Simulation summary

compound	symmetry	observed	theory	remark	formation energy from the elements [eV atom⁻¹]
Nb₄TeS	Imma	-	r²SCAN+D3(BJ)	-	-0.58
Cu₂SbTe	Amm2	-	PBEsol	-	0.04
Li₂RaGeSe₄	I-42m	-	HSE06	-	-1.26
vanadium cobalt selenide V₆CoSe₂	P-62m	-	PBEsol	-	-0.26
Li6NI3	P-3m1	-	PBEsol+D3(BJ)	-	-1.10
rubidium gold fluoride Rb₂AuF	R-3m	-	GAM	-	-1.45
intermetallic MnCo₂In	Fm-3m	-	HSE06	doubtful	-0.16
3R-MoTe₂	-	MoTe2 (P21/m): formation enthalpy -84 kJ/mol (powder, 298.15 K, quoted from O'Hare and Hope)	r²SCAN+rVV10+SOC	-	-0.29